{"formula": "beta-trisilicon tetranitride", "case": "-1.5% [0001] uniaxial strain", "observed": "unstrained Si3N4 (cubic spinel, Fd-3m): band gap = 4.8 eV (powder, soft X-ray absorption and emission spectroscopy)", "xc": "HSE06@PBE", "calculated lowest direct bandgap [eV]": 6.249}
{"formula": "ordered BaZr0.5Ti0.5O3", "sg": "P4/mmm", "xc": "HSE06 hybrid DFT", "calculated lowest direct bandgap [eV]": 3.368}
{"formula": "ordered Hg0.75Zn0.25Se", "sg": "P3m1", "xc": "HSE06 hybrid DFT", "calculated lowest direct bandgap [eV]": 0.302}
{"formula": "CuS3Ta", "sg": "Pnma", "case": "biaxially strained by +1% in the (001) plane", "observed": "CuS3Ta (Pnma): optical gap = 1.0 eV (roughly, at an unstated temperature, by diffuse reflectance, on a powder)", "xc": "r2SCAN0", "calculated lowest direct bandgap [eV]": 2.084}
{"formula": "thortveitite-type indium digermanate", "sg": "C2/m", "case": "+1% strain along the [001] axis, no transverse cell relaxation", "observed": "unstrained In2Ge2O7 (C2/m): band gap = 4.43 eV", "xc": "DFT (PBEsol)", "calculated lowest direct bandgap [eV]": 1.917}
{"formula": "rock-salt silver monobromide", "sg": "Fm-3m", "observed": "AgBr (phase not stated): smallest direct gap = 4.44 eV (4.2 K, exciton peak plus binding energy, optical absorption)", "xc": "GW (G0W0@PBE)", "calculated lowest direct bandgap [eV]": 3.727}
{"formula": "ScInSi2O7", "sg": "C2", "xc": "DFT (PBEsol)", "calculated lowest direct bandgap [eV]": 3.587}
{"formula": "Be3CdO4", "sg": "Pm", "xc": "DFT (PBEsol)", "calculated lowest direct bandgap [eV]": 1.705}
{"formula": "barium lead oxide", "sg": "Imma", "case": "-1.5% strain along the [100] axis, no transverse cell relaxation", "xc": "HSE06@PBE", "calculated lowest direct bandgap [eV]": 0.515}
{"formula": "Al2GaP3", "sg": "P3m1", "xc": "GW (G0W0@PBE)", "calculated lowest direct bandgap [eV]": 2.774}
{"formula": "B1 lead monoselenide", "observed": "smallest direct gap = 0.29 eV (rocksalt, 300 K, direct)", "xc": "B3LYP", "calculated lowest direct bandgap [eV]": 1.026}
{"formula": "BiGaSe2Te", "sg": "Cm", "xc": "r2SCAN meta-GGA", "calculated lowest direct bandgap [eV]": 0.887}